Calculated properties

r2SCAN meta-GGA gives monoclinic BiCdO2Cl in P21/m an average volume per atom of 19 Å³ per atom. When it is measured, the volume is 18.65 Å³/atom (293 K, diffraction).